Formula  Symmetry  System  Method  Remark  Result  experimental value
trigonal ordered BeZnS₁.₅Se₀.₅  P3m1  -  DFT-PBEsol  without LO-TO splitting  top zone-centre optical mode 609 cm-1  -
α-Ga₂O₃  -  uniaxially strained by -0.75% along [11̄00]  MACE-MPA-0 (machine-learned potential)  -  energy relative to the unstrained structure 0.444 meV/atom; longitudinal stress in uniaxial tension (+) or compression (−) -1.913 GPa  -
KLaTi2O6  Amm2  at 4 GPa  DFT-PBE  -  calculated band gap 1.9 eV  -
monoclinic Pb₃SnTi₂O₉  Cm  -  r2SCAN+SOC  doubtful  m_e* 1.60 m_0  -
8H-ZnS  P63mc  -  MS2  -  calculated band gap 2.6 eV  band gap 3.83 eV (8H)
CaFe2P2  I4/mmm  -  DFT-PBEsol  -  density of states within about 0.2 eV of the Fermi energy 0.411 states/eV per atom  -
LiAgCuTe2  C2/m  -  PBE+D2  -  density of states within about 0.2 eV of the Fermi energy 0.362 states/eV per atom  -
rhombohedral ordered ZnSe₀.₂₅Te₀.₇₅  R3m  uniaxially strained by +0.75% along [0001]  DFT-PBE  -  volume per atom 28 Å³/atom  -
monoclinic ZrTiWSi₆  P2  (001) biaxial strain, ε_∥ = +1.5%, ε_⊥ = 0  rev-vdW-DF2  -  density of states within about 0.2 eV of the Fermi energy 0.265 states/eV per atom  -
cubic LiW₂O₆  Fm3̄m  -  PET-OMAD-S (machine-learned potential)  -  lowest optical phonon frequency at Γ (imaginary shown as negative) -167.3 cm-1  -
orthorhombic CaCdSSe  Pmm2  -  DFT-PBE  without LO-TO splitting  top zone-centre optical mode 273 cm-1  -
trigonal LaScO₃  P3m1  -  mBJ  -  calculated direct gap E_g,dir 4.761 eV  LaScO3 (Pnma): band gap 6.0 eV (onset of optical conductivity)
orthorhombic AgSi₄  Fmmm  -  DFT-PBEsol  -  volume per atom 17 Å³/atom  -
GeSe₂  -  sheet  DFT-r2SCAN  -  calculated band gap 0.2 eV  -
orthorhombic RuB₂  -  (001) biaxial strain, ε_∥ = +2.4%, ε_⊥ = 0  DFT-PBEsol  -  lowest optical phonon frequency at Γ (imaginary shown as negative) 128.8 cm-1  -
Ta3CN2  Amm2  -1.2% biaxial strain in the (001) plane  DFT-PBEsol  -  longest C bond length in the first coordination shell 2.157 Å; (001) out-of-plane strain 0.919 %  -
hcp Al  P6₃/mmc  +4.5% shear deformation between [11̄00] and [112̄0]  DFT-PBE  doubtful: the differences between the cells may be largely numerical noise or rounding  density of states within about 0.2 eV of the Fermi energy 0.421 states/eV per atom; avg. Fermi velocity v_F 14.77 10⁵ m/s  -
GaSb  -  -  DFT-r2SCAN  -  volume per atom 29 Å³/atom  -
Cd6S4TeSe  R3  -  DFT-PBEsol  -  calculated band gap 0.7 eV  -
orthorhombic ordered CsPbBr₁.₅I₁.₅  Pmmm  at p = 2 GPa  DFT-PBEsol  -  direction-averaged hole mass m_h (harmonic mean) 0.079 m_0  -
hexagonal FeNbSe₄  P6̄m2  -  rev-vdW-DF2  -  density of states within about 0.2 eV of the Fermi energy 0.722 states/eV per atom; DOS spin polarization near E_F -15.41 %; maximum local spin moment 1.629 Bohr magnetons  -
rhombohedral ordered In₀.₄Ga₀.₄Al₀.₂As  R3m  uniaxially strained by -1% along [11̄00]  DFT-PBE  -  mean ε_trans 0.250 %  -
LaYRh6Al4  P6/mmm  on the lattice of LaYRh6Sn4  DFT-PBE  doubtful  density of states within about 0.4 eV of the Fermi energy 0.707 states/eV per atom  -
MgHgZn2Te4  P-4m2  -2.25% uniaxial strain along [100], other dimensions held  DFT-r2SCAN  -  lowest optical phonon frequency at Γ (imaginary shown as negative) 24.91 cm-1  -
cubic LiH  Fm3̄m  biaxially strained by -2% in the (001) plane  PW91  -  calculated band gap 2.9 eV  -
LaFe2TiO6  P3m1  -  DFT-PBE  -  density of states within about 0.2 eV of the Fermi energy 0.217 states/eV per atom; DOS spin polarization near E_F -99.98 %; maximum local spin moment 3.794 Bohr magnetons  -
trigonal ordered Mg₀.₅Cd₀.₅O  P3m1  -  MACE-MPA-0 (machine-learned potential)  -  elastic stiffness c44 23.67 GPa; Hill-averaged Poisson ratio 0.352; longitudinal acoustic velocity (polycrystalline average) 5.241 km/s; v_t (polycrystal) 2.503 km/s; Θ_D (elastic) 343.6 K  -
NbWO4  P21/c  at 4 GPa  DFT-PBE  -  volume per atom 11 Å³/atom  -
orthorhombic ordered Ge₀.₅Si₀.₅O₂  Cmmm  -  DFT-HSE06  -  calculated direct gap E_g,dir 5.457 eV  -
monoclinic YSc₄InN₆  Cm  -  DFT-PBEsol  -  m_e* 0.24 m_0  -
orthorhombic NbCd  Pmma  biaxially strained by -0.5% in the (001) plane  DFT-r2SCAN  -  density of states within about 0.2 eV of the Fermi energy 0.713 states/eV per atom; avg. Fermi velocity v_F 4.145 10⁵ m/s; energy relative to the unstrained structure 0.970 meV/atom; mean in-plane normal stress in the tension-positive convention -1.294 GPa  -
hexagonal Zn₂InGaO₅  P6₃/mmc  -  RPBE  doubtful: it includes the strain energy of another functional's geometry  formation energy from the elements -1.4 eV atom⁻¹  -